Calculated properties

TiCoSi(001) (Pnma), 10.3 Å film by GGA-PBE -> mean distance to the nearest neighbour 2.369 Å, distance between the film's outermost nuclei 9.035 Å, shortest distance between two atoms 2.248 Å
Hf₂ZrSi₃N₈ (P1) by HSE -> calculated widest gap near the Fermi level 3.861 eV, calculated gap between filled and empty levels 3.861 eV
TaWS4 (P-6m2), neutral S vacancy (next to 3 Ta), 24-atom cell, from the pure elements by r²SCAN (remark: doubtful: it includes the strain energy of another functional's geometry) -> defect formation energy 2.70 eV
orthorhombic Sr₂Si (Pnma) by GGA-PBE -> volume 33.5 Å³ per atom [experiment: volume 33.35 Å³/atom (diffraction)]
ordered ZnS₀.₅Se₀.₅ (P3m1), neutral vacancy on the selenium sublattice, under -3% of biaxial strain in the (0001) plane, 36-atom cell by GGA-PBE -> mean outward shift of the defect site's first shell of neighbours -0.262 Å, largest shift of a host atom 0.600 Å
CdZnS2, (11-20) film, about 8 Å thick (on the ordered crystal's own axes), with O for the outermost S by HSE06@PBE -> electron affinity 3.80 eV
ordered Nb₀.₂₅Ta₀.₇₅O₂ (P2/m) by GGA-PBE -> density of states within about 0.4 eV of the Fermi level 0.426 states/eV per atom
Ga3P2As (Cm) by GGA-PBEsol -> lattice constant a 6.746 Å, lattice constant b 11.69 Å, lattice constant c 6.748 Å, density 4.582 g/cm³, mean distance to the nearest neighbour 2.366 Å, β of the conventional cell 109.5 °
ordered Cs₀.₅Li₀.₅Br (P4/nmm), neutral vacancy on the lithium sublattice, 32-atom cell by GGA-PBE -> calculated widest gap near the Fermi level 4.276 eV, calculated gap between filled and empty levels 0.000 eV
zinc blende Si₀.₅Ge₀.₅(110), 6.0 Å film, hydrogen-capped by HSE -> ionization potential 5.16 eV
Bi₂SSe₂ (R3̄m), ultrathin sheet, 2 layers by HSE -> calculated band gap 0.95 eV
rock salt KCl (Fm3̄m) by LDA -> energy of formation -2.14 eV per atom [experiment: formation enthalpy -104.4 kcal/mol (NaCl type, 298 K)]
SnBiSbTe₄ (C2/m), ultrathin sheet, 2 layers by GGA-PBE -> electron affinity 4.33 eV
PtNiGeSi (P21/m) by r²SCAN -> density of states within about 0.2 eV of the Fermi level 0.351 states/eV per atom
ordered Cd₀.₅Zn₀.₅Se (Pmc2₁) by PET-OMat-S (machine-learned potential) -> volume 26.6 Å³ per atom
antifluorite Na₂Te(110), 10.4 Å film by revPBE+D3(BJ) -> ionization potential 4.56 eV